Simulation summary

HSE06@PBE run on CdBaOS in R3m finished: computed Eg^dir = 2.679 eV
MACE-MPA-0 (machine-learned potential) run on Al4P2AsSb in P-42m, uniaxial [110] strain of -3.6%, laterally clamped finished: total energy per atom referenced to zero strain = 13.57 meV atom⁻¹, uniaxial stress (+ tensile, − compressive) = -5.285 GPa
r²SCAN+D3(BJ) run on double perovskite TiCa2SiO6, (001)-plane biaxial strain: +3% finished: electron band mass = 1.17 m0
GGA-PBE run on Pb2HfTiO6 in Pmm2, -0.8% biaxial strain in the (001) plane finished: lattice parameter a = 4.021 Å, cell parameter along the b axis = 7.948 Å, unit-cell parameter c = 4.360 Å, density ρ = 8.780 g/cm3, mean nearest-neighbor separation = 2.047 Å, minimum distance from Pb to its nearest neighbors = 2.502 Å
GGA-PBEsol run on WTaN2 in Cm, (001)-plane biaxial strain: -1.6% finished: average DOS within approximately ±0.4 eV of the Fermi level = 0.377 states/eV per atom, total energy per atom referenced to zero strain = 11.06 meV atom⁻¹, mean in-plane stress σ∥ (positive = tensile) = -9.038 GPa
r²SCAN run on fcc cobalt metal finished: bulk modulus K = 206 GPa [measured: bulk modulus 182 GPa (300 K)]
LDA run on VHfSe4 in Pc, (001)-plane biaxial strain: +0.75% finished: average DOS within approximately ±0.4 eV of the Fermi level = 0.452 states/eV per atom, spin polarization P close to the Fermi level = 69.70 %, highest spin moment of any atom = 1.390 μB
vdW-DF-cx run on Li2IrO3 in C2/m finished: net spin moment = 0.17 Bohr magnetons per atom
PET-MAD-S 1.6 (machine-learned potential) run on MoS2, sheet finished: mean in-plane stiffness (2D Young's modulus) = 126.4 N/m
PBE+D3(BJ) run on orthorhombic barium diiodide in Pnma (remark: without LO-TO splitting) finished: highest-frequency Γ mode without LO–TO splitting = 109 cm-1
GGA-PBEsol run on monoclinic ZrO2 in P21/c (remark: doubtful: it includes the strain energy of another functional's geometry) finished: formation enthalpy = -3.62 eV atom⁻¹ [measured: formation enthalpy -1097.5 kJ/mol (baddeleyite, 298 K)]
Tersoff (force field) run on 27R-carborundum in R3m, -0.75% [1-100] uniaxial strain finished: mean atomic volume = 10.3 A^3/atom [measured: unstrained SiC (27-layer polytype, R3m): volume 10.34 Å³/atom (diffraction)]
GGA-PBE run on Zr2N2O in P1, -4.5% [001] uniaxial strain (remark: doubtful) finished: electron band mass = 0.92 m0
LDA run on Co2NiTe4 in Fd-3m finished: average DOS within approximately ±0.4 eV of the Fermi level = 0.439 states/eV per atom, VRH shear modulus G = 44.33 GPa, VRH Young's modulus = 116.7 GPa, elastic stiffness c11 = 171.4 GPa, elastic stiffness c12 = 73.57 GPa, elastic stiffness c44 = 41.50 GPa
r²SCAN run on Li2SeO in P6_3mc, at the lattice parameters of Li2SO finished: average DOS within approximately ±0.2 eV of the Fermi level = 0.151 states/eV per atom
LDA run on AgNaSe in P4/nmm, (001)-plane biaxial strain: -1.5% (remark: without LO-TO splitting) finished: highest-frequency Γ mode without LO–TO splitting = 177 cm-1
GGA-PBE run on AlAuO2 in R-3m, at 3 GPa finished: computed bandgap = 0.00 eV
vdW-DF-C09 run on Ge2SbAlSe5 in P3m1, +1.6% biaxial strain in (0001), no Poisson relaxation finished: computed Eg^dir = 0.608 eV
rev-vdW-DF2 run on SnZnS2 in P4mm finished: density ρ = 4.585 g/cm3, mean nearest-neighbor separation = 2.509 Å, lattice parameter a = 4.819 Å, mean bond length between the Zn site and its 4 nearest neighbours = 2.414 Å
GGA-PBE run on NiHfGe in F-43m, (001)-plane biaxial strain: +2% finished: mean atomic volume = 17.3 A^3/atom
GGA-PBE run on Zn2FePd in P4/mmm finished: formation enthalpy = -0.21 eV atom⁻¹
PET-MAD-S 1.6 (machine-learned potential) run on Ca2MgF6 in P-3m1 finished: min. optical phonon freq. at Γ (imag. as negative) = 75.00 cm-1
PET-MAD-S 1.6 (machine-learned potential) run on TaSiC2 in P6_3mc finished: min. optical phonon freq. at Γ (imag. as negative) = 72.49 cm-1
PET-MAD-S 1.6 (machine-learned potential) run on GaInPSb in P3m1 finished: mean atomic volume = 27.4 A^3/atom
GGA-PBEsol run on strontium zincate in Pnma finished: mean atomic volume = 13.6 A^3/atom [measured: volume 13.90 Å³/atom (diffraction)]
Stillinger-Weber (force field) run on MoSTe, freestanding sheet, -2% uniaxial strain along the shortest lattice vector finished: total energy per atom referenced to zero strain = 3.165 meV atom⁻¹, in-plane uniaxial stress (+ tensile, − compressive) = -1.568 N/m
GGA-PBE run on BaN2 in I4/mmm finished: mean atomic volume = 18.8 A^3/atom [measured: BaN2 (C2/c): volume 18.39 Å³/atom (295 K, diffraction)]
SevenNet-l3i5 (machine-learned potential) run on HfZnO3 in R3c finished: mean atomic volume = 11.9 A^3/atom
PW91 run on iridium finished: average DOS within approximately ±0.2 eV of the Fermi level = 0.950 states/eV per atom, ⟨vF⟩ = 7.711 10⁵ m/s
GGA-PBEsol run on GeSi4C5 in I-4, -3% uniaxial strain along [110] finished: hole effective mass (harmonic mean over directions) = 0.482 m0, total energy per atom referenced to zero strain = 11.99 meV atom⁻¹, uniaxial stress (+ tensile, − compressive) = -11.37 GPa
GLLB-SC run on NaInO2 in R-3m, +2.4% biaxial strain in the (0001) plane, other dimensions held finished: computed bandgap = 4.01 eV [measured: unstrained NaInO2 (rhombohedral delafossite, R-3m): band gap 3.9 eV (powder, diffuse reflectance spectroscopy)]
PET-MAD-S 1.6 (machine-learned potential) run on tetragonal rutile tin(IV) oxide (remark: without LO-TO splitting) finished: highest-frequency Γ mode without LO–TO splitting = 760 cm-1 [measured: highest zone-centre phonon 779.2 cm⁻¹ (rutile, powder, Raman)]